Simulation summary

ordered In0.5Ga0.5Se0.5Te0.5 (P-3m1)
functional: r2SCAN+D3(BJ)
volume: 29.9 Å3/atom

SnCuNi2 (Fm-3m)
functional: PBE
volume: 13.4 Å3/atom
experimental value: volume = 13.05 Å³/atom (diffraction)

C (Fd-3m), +0.75% biaxial strain in the (111) plane
functional: PBE+D4
volume: 5.7 Å3/atom
experimental value: unstrained C (Fd-3m): volume = 5.67 Å³/atom (diffraction)

RuMnTi2 (P4/mmm)
functional: PBE
volume: 14.0 Å3/atom

AuLi3 (Fm-3m)
functional: PBE+D4
volume: 15.1 Å3/atom
experimental value: volume = 15.64 Å³/atom (diffraction)

ordered MoS1.25Se0.75 (P3m1)
functional: PET-MAD-S 1.6+D3(BJ) (machine-learned potential)
volume: 18.8 Å3/atom

SnSrS3 (Pnma), +4.5% uniaxial strain along [100]
functional: PBE+D3(BJ)
volume: 23.1 Å3/atom

ordered HgS0.25Se0.75 (P3m1)
functional: PBEsol
volume: 28.2 Å3/atom

ordered Ge0.5Si0.5O2 (P63)
functional: CHGNet 0.3.0+D3(BJ) (machine-learned potential)
volume: 16.4 Å3/atom

MgPb2S3 (Pmn21)
functional: PET-OMAD-S (machine-learned potential)
volume: 24.0 Å3/atom

ZrHf2S6 (P-3m1)
functional: PBE
volume: 20.2 Å3/atom

AlLa3P (Pm-3m)
functional: PBEsol
volume: 33.4 Å3/atom

In3GaS4 (I-42m)
functional: LDA
volume: 22.5 Å3/atom

shandite-type Ni3Sn2S2 (R-3m), +3% biaxial strain in the (11-20) plane
functional: vdW-DF2
volume: 20.4 Å3/atom
experimental value: unstrained Ni3Sn2S2 (R-3m): volume = 16.25 Å³/atom (diffraction)

Pd4C (Pm-3m)
functional: r2SCAN
volume: 13.8 Å3/atom

ordered BaZr0.5Ti0.5O3 (Fm-3m), +0.5% uniaxial strain along [110]
functional: PET-OMat-S+D3(BJ) (machine-learned potential)
volume: 13.9 Å3/atom